{"formula": "YMn2B6", "sg": "Immm", "xc": "LAK", "net magnetic moment [μB per atom]": 0.47}
{"formula": "C6H6N2O4S", "sg": "Cc, no. 9", "xc": "HSE06+D3", "computed band gap [eV]": 3.93}
{"formula": "MnGe2", "sg": "P4/mmm", "case": "spins alternating (001) planes", "xc": "TM", "remark": "doubtful: it includes the strain energy of another functional's geometry", "energy relative to the ferromagnetic start [meV per Mn atom]": -4.60}
{"formula": "MgHfZrAg", "sg": "P4mm, no. 99", "xc": "DFT (r2SCAN)", "lattice constant a [Å]": 3.193, "lattice constant c [Å]": 8.195, "density [g/cm³]": 7.986, "mean distance to the nearest neighbour [Å]": 2.938}
{"formula": "Ga3NBi2", "sg": "P4/mmm, no. 123", "xc": "PET-OMAD-S (machine-learned potential)", "volume [Å³ per atom]": 20.1}
{"formula": "Mn3FePd2", "sg": "P4/mmm", "xc": "MACE-MPA-0 (machine-learned potential)", "remark": "without LO-TO splitting", "highest zone-center phonon frequency [cm⁻¹]": 214}
{"formula": "orthorhombic calcium titanium trioxide", "sg": "Pnma, no. 62", "xc": "DFT (PBEsol)", "bulk modulus [GPa]": 186, "lab value": "bulk modulus = 181 GPa (orthorhombic perovskite, 300 K, high-pressure XRD equation of state)"}
{"formula": "TaRu4Al3", "sg": "P4/mmm", "xc": "DFT (PBEsol)", "formation energy [eV per atom]": -0.69}
{"formula": "ZrTi2PdNi3P4", "sg": "Pm", "case": "+3% biaxial strain in the (001) plane", "xc": "CHGNet 0.3.0 (machine-learned potential)", "energy relative to the unstrained cell [meV/atom]": 8.746, "mean in-plane stress, positive in tension [GPa]": 3.120}
{"formula": "CuMoF6", "sg": "R-3, no. 148", "xc": "DFT (r2SCAN)", "density of states within about 0.2 eV of the Fermi level [states/eV per atom]": 0.511, "spin polarisation near the Fermi level [%]": 100, "largest spin moment on one atom [μB]": 1.310}
{"formula": "FeCu2", "sg": "Fmmm, no. 69", "case": "+0.75% (001) biaxial strain", "xc": "DFT (PBEsol)", "remark": "not the ground state", "longest distance from Cu to its first shell of neighbours [Å]": 2.552, "strain normal to the (001) plane [%]": -1.014}
{"formula": "Ti2ZrSe2Te4", "sg": "P3m1, no. 156", "case": "-0.8% (0001) biaxial strain", "xc": "r²SCAN+rVV10", "density of states within about 0.2 eV of the Fermi level [states/eV per atom]": 0.473, "energy relative to the unstrained cell [meV/atom]": 1.180, "mean in-plane stress, positive in tension [GPa]": -0.885}
{"formula": "Pt5Ni7", "sg": "C222, no. 21", "xc": "DFT (PBEsol)", "volume [Å³ per atom]": 12.6}
{"formula": "MgLa2ZrO6", "sg": "R-3", "case": "+0.5% biaxial strain in the (0001) plane", "xc": "r²SCAN+rVV10", "mean electron effective mass [electron masses]": 2.00}
{"formula": "Fe2NiB2", "sg": "P4/mbm, no. 127", "xc": "HISS", "computed band gap [eV]": 0.00}
{"formula": "ScBiS3", "sg": "R3c, no. 161", "case": "+2% (0001) biaxial strain", "xc": "PET-OMAD-S (machine-learned potential)", "volume [Å³ per atom]": 23.8}